Calculated properties

- Ge4 Hf3 Pt4 Sc1 [P4̄3m, cubic]: DFT-r2SCAN volume 19.3 Å³/atom
- ordered Ba₀.₅Sr₀.₅Bi₃ [Fm3̄m, cubic]: r²SCAN+rVV10 volume 32.6 Å³/atom
- chalcopyrite ZnSnN2 [I-42d]: DFT-r2SCAN volume 13.5 Å³/atom
- Ga1 K1 O5 Rb2 [P1̄, triclinic]: DFT-r2SCAN volume 17.5 Å³/atom
- Al1 B2 Lu1 O6 [R3̄, rhombohedral]: DFT-r2SCAN volume 9.5 Å³/atom
- Cl1 In1 [P4/nmm, tetragonal]: r²SCAN+rVV10 volume 28.4 Å³/atom; vs lab value: Cl1 In1 (P213): volume = 29.56 Å³/atom (diffraction)
- Co2 Fe3 Li3 O8 [Im3̄m, cubic]: r²SCAN+U volume 9.3 Å³/atom
- B2 Nb1 V1 [Cmcm, orthorhombic]: DFT-r2SCAN volume 10.2 Å³/atom
- Cr5 Ge3 [Cc, monoclinic]: DFT-r2SCAN volume 14.8 Å³/atom
- Cu3 K1 Ni3 O28 P8 Sc1 [P1, triclinic]: r²SCAN+U volume 11.1 Å³/atom
- BaSrScWO5N [Imm2]: DFT-r2SCAN volume 13.6 Å³/atom
- Cu1 Ge1 Zr1 [Pnma, orthorhombic]: DFT-r2SCAN volume 16.1 Å³/atom